Calculated properties

* cubic Cs2SiH6 [No. 225]: DFT-PBEsol (remark: without LO-TO splitting) highest optical phonon frequency at Γ 1745 1/cm
* orthorhombic MgZr3 [No. 69]: DFT-r2SCAN elastic Debye temperature θD 329.3 K
* tetragonal LaOsGe3 [No. 107], Sn substitutional on Ge (SnGe) (6-fold site), Sn doping level: 16.7%: revTPSS mean density of states in a window of roughly ±0.4 eV centred on EF 0.372 states/eV per atom
* EuPd3, (111)-oriented slab, approximately 7 Å thick, with Sc on the outermost Eu sites: DFT-HSE06 magnetic moment 0.50 μB per atom
* (11-20) trigonal ZrTa3Al2C2 surface [No. 156], 6.2 Å thick film: DFT-PBEsol mean density of states in a window of roughly ±0.2 eV centred on EF 0.644 states/eV per atom
* hexagonal Ta4VN5 [No. 187], neutral interstitial O atom (O_{i}), simulation box of 40 atoms: DFT-HSE06 mean density of states in a window of roughly ±0.4 eV centred on EF 0.049 states/eV per atom
* monoclinic MgCd2S3 [No. 8], neutral missing S atom (VS) (site 1 of 6), 36 atoms per supercell, pure elements as reference: DFT-PBEsol E_f 3.57 eV
* (010) monoclinic CaTi2WO8 surface [No. 12], 9.6 Å thick film: DFT (LDA) (remark: doubtful: it includes the strain energy of another functional's geometry) surface energy 1.16 J/m2
* cubic Ni3ZnN [No. 221]: MS-PBEl mean density of states in a window of roughly ±0.4 eV centred on EF 0.689 states/eV per atom
* cubic Ta7Ag [No. 229]: DFT-PBEsol bulk modulus B0 203 GPa
* orthorhombic Nb2W2Ge3Si5 [No. 25], Bi substitutional on Ge (BiGe) (site 2 of 3), substituted fraction x = 1/6: GAM ΔE_sub 3.49 eV
* tetragonal Mg2YSi2 [No. 123], neutral missing Y atom (VY), simulation box of 30 atoms: HSEsol mean density of states in a window of roughly ±0.4 eV centred on EF 0.243 states/eV per atom
* (100) tetragonal ScPt2Si2 surface [No. 129], 7.7 Å thick film: DFT-PBEsol mean density of states in a window of roughly ±0.2 eV centred on EF 0.656 states/eV per atom
* monoclinic Ge3Si [No. 11], Al substitutional on Ge (AlGe) (site 1 of 3), substituted fraction x = 1/48: DFT (LDA) calculated energy gap between occupied and unoccupied states 0.000 eV
* monoclinic V2CdBr6 [No. 12], two-dimensional structure, 1 monolayer: HSE12 (remark: not the ground state) ionisation energy 6.98 eV
* monoclinic La6PSb5 [No. 12]: DFT-PBEsol bulk modulus B0 60 GPa
* ZrS2I2, Se substitutional on I (SeI) in a sheet, substituted fraction x = 1/12: DFT-HSE06 ionisation energy 6.68 eV
* Ag2CuSiS4 [I-4]: r²SCAN+rVV10 (remark: doubtful: the average over energy may be far from the value at the Fermi level itself, and can even change the other way) mean density of states in a window of roughly ±0.4 eV centred on EF 0.564 states/eV per atom
* tetragonal HfTi2Al4 [No. 139], Pb substitutional on Al (PbAl), substituted fraction x = 1/16: MS2 mean density of states in a window of roughly ±0.4 eV centred on EF 0.675 states/eV per atom
* BaSi2-type strontium digermanide, neutral missing Ge atom (VGe) (site 3 of 3), simulation box of 24 atoms: r²SCANh (remark: doubtful) calculated largest energy gap near the Fermi level 0.334 eV, calculated energy gap between occupied and unoccupied states 0.334 eV
* hexagonal BaCuAs [No. 194], neutral interstitial F atom (F_{i}), 24 atoms per supercell, pure elements as reference: r²SCAN+SOC E_f -3.97 eV
* monoclinic Bi2OS2 [No. 12], two-dimensional structure, 2-layer slab: rVV10 calculated band gap 1.55 eV; vs measured: bulk Bi2OS2 (tetragonal layered, CeOBiS2 type, P4/nmm): band gap = 0.99 eV (powder, diffuse reflectance)
* monoclinic Pd2Au16In9 [No. 8], middle dopant–dopant configuration: SevenNet-0 (machine-learned potential) pair interaction energy E_int (negative values indicate attraction) -0.020 eV
* tetragonal PtRhNiAl3 [No. 139]: SevenNet-0 (machine-learned potential) E_form -0.90 eV per atom